Computed values

Zr2Pd9Ga (space group P4/mmm, tetragonal), point defect Ti_Zr, 1/4 substitution; DFT-PBEsol; density of states within about 0.4 eV of the Fermi energy: 0.414 states/eV per atom
Ga4AlP5 (space group R3m), (11-20) surface, 5.8 Å film; DFT-r2SCAN; EA: 4.98 eV
Fe3O4 (space group Amm2), Sc substituting for Fe (site 1 of 2), 1 in 18; DFT-HSE06 (remark: doubtful: it includes the strain energy of another functional's geometry); ΔE_sub: -6.32 eV
NbWV2S8 (space group P3m1, trigonal), point defect Y_Nb, 1/4 substitution; DFT-r2SCAN; density of states within about 0.4 eV of the Fermi energy: 0.274 states/eV per atom; electron spin polarization in an energy window around EF: -20.79 %; total magnetization of the cell: 7.732 μB; maximum spin magnetic moment on a single atom: 1.000 μB
MgVO3 (space group Cmcm, orthorhombic), point defect Mo_Mg, 16.7% Mo-doped; vdW-DF; total magnetization of the cell: 8 μB; maximum spin magnetic moment on a single atom: 1.869 μB
HfTa3Si2 (space group Fmm2), neutral C interstitial, 36-atom cell, from the pure elements; OFR2 (remark: doubtful: it includes the strain energy of another functional's geometry); E_form: 1.04 eV
In2PSb (space group P-3m1), neutral In-on-P antisite (site 2 of 2), 36-atom cell; DFT-PBEsol; density of states within about 0.4 eV of the Fermi energy: 0.447 states/eV per atom
TiIr2RhAl4 (space group R-3m, rhombohedral), point defect In_Al (8-fold site), 1/16 substitution; r2SCAN+D3(BJ) (remark: not the ground state); ΔE_sub: 1.66 eV
TiAl2 (space group P6_3/mmc, hexagonal), neutral point defect V_Ti, Ti-rich case, periodic cell with 36 atoms; DFT-PBEsol; E_form: 2.99 eV
Zr5In3, (110) film, film thickness ca. 8 Å, Miller indices {101} in the underlying tetragonal lattice, Ga substitution at the outermost In positions; HSE12; vacuum work function: 4.01 eV
CaScCu2Ga2 (space group P-3m1, trigonal), neutral point defect V_Cu, periodic cell with 36 atoms; DFT (LDA); density of states within about 0.4 eV of the Fermi energy: 0.550 states/eV per atom
Zr4C2NO (space group Cmmm, orthorhombic); DFT (LDA) (remark: doubtful: it includes the strain energy of another functional's geometry); heat of formation: -1.81 eV per atom
Sc4Ir2Si, (0001) film, about 15 Å thick (on the ordered crystal's own axes), with Y for the outermost Sc; DFT-HSE06; density of states within about 0.2 eV of the Fermi energy: 0.428 states/eV per atom
LaCrCl6 (space group Fm-3m); RS-DDH; maximum spin magnetic moment on a single atom: 2.849 μB
CdHgS2 (space group Pna21), (100) surface, 10.8 Å film; DFT-HSE06; average nearest-neighbor distance ⟨dNN⟩: 2.483 Å; film thickness measured between the outermost atomic centers: 8.870 Å; minimum interatomic distance: 2.411 Å
Ti5Te4 (space group I4/m); PBEsol+DMFT; largest paramagnetic-state d-shell local moment at long times: 0.251 μB; maximum instantaneous local moment of a d shell: 1.704 μB
BeH2 (space group I-42d, tetragonal), (1 1 0) surface plane, 11.1 Å thin film; DFT-PBEsol; specific surface energy: 1.00 J m-2
TiMn2Sb (space group Fm-3m), (110) surface, 8.5 Å film; DFT-r2SCAN (remark: doubtful); vacuum work function: 4.27 eV
ordered Mg0.125Zn0.875O (space group I-4m2, tetragonal); DFT-PBEsol; spectral reflectance at 589 nm: 14.46 %; n(589 nm): 2.136; extinction coefficient at 589 nm: 0.391; n(193 nm): 2.034; extinction coefficient at 193 nm: 0.582
La6GeSe5 (space group C2/m, monoclinic), point defect P_Se (site 3 of 3), 1/15 substitution; DFT-r2SCAN; density of states within about 0.4 eV of the Fermi energy: 0.462 states/eV per atom
Ti5AlSb2 (space group I4/mcm), (101) surface, 4.6 Å film; DFT-r2SCAN; density of states within about 0.2 eV of the Fermi energy: 1.339 states/eV per atom
B19 VPt, (0 0 1) surface plane, 14.2 Å thin film; DFT-HSE06; density of states within about 0.2 eV of the Fermi energy: 0.822 states/eV per atom
Mo2RuAl5 (space group P4/mmm); HSE12s; density of states within about 0.4 eV of the Fermi energy: 0.477 states/eV per atom
La2InGe (space group Amm2), neutral In-on-La antisite (next to 3 Ge and 4 In), 28-atom cell, from the pure elements; vdW-DF-C09 (remark: doubtful: it includes the strain energy of another functional's geometry); E_form: 1.19 eV
ordered In0.4Ga0.6P (space group Imm2, orthorhombic); DFT-r2SCAN; electron band mass: 0.11 m0
TiSnSe4 (space group P-3m1, trigonal), point defect Sb_Sn, 1/6 substitution; r2SCAN+D3(BJ); lattice parameter a: 3.700 Å; c-axis length: 24.56 Å; average bond length at the dopant site (6 nearest neighbors): 2.717 Å; change in cell volume per atom: 0.266 %
hexagonal perovskite Ba5Nb4O15, point defect Ca_Nb (3-fold site), 1/4 substitution; DFT-HSE06; calculated max. energy gap near EF: 2.215 eV; calculated energy separation between the highest filled and lowest empty states: 2.215 eV; total magnetization of the cell: 3 μB; maximum spin magnetic moment on a single atom: 0.970 μB [lab value: undoped Ba5Nb4O15 (P-3m1): band gap 3.78 eV (powder, diffuse reflectance)]
Ga6AlAs5Sb2 (space group I-4m2), neutral As-on-Sb antisite, 28-atom cell, from the pure elements; optB88-vdW (remark: doubtful: it includes the strain energy of another functional's geometry); E_form: -0.88 eV
Sr2InRh3Sn4 (space group P-4m2, tetragonal), neutral point defect In_Sn (site 2 of 3), periodic cell with 30 atoms; OFR2; density of states within about 0.4 eV of the Fermi energy: 0.610 states/eV per atom
Fe2CoGaC (space group P2/m, monoclinic), point defect Zn_Ga, 1/6 substitution; HSE12s; density of states within about 0.4 eV of the Fermi energy: 0.194 states/eV per atom; electron spin polarization in an energy window around EF: -21.07 %; total magnetization of the cell: 48.83 μB; maximum spin magnetic moment on a single atom: 3.234 μB
2H-BaNiO3 (space group P6_3/mmc, hexagonal); HSE12s; calculated max. energy gap near EF: 3.735 eV; calculated energy separation between the highest filled and lowest empty states: 3.735 eV
Ag2CdSnSe4 (space group Pm, monoclinic); vdW-DF3-opt2; calculated energy separation between the highest filled and lowest empty states: 0.000 eV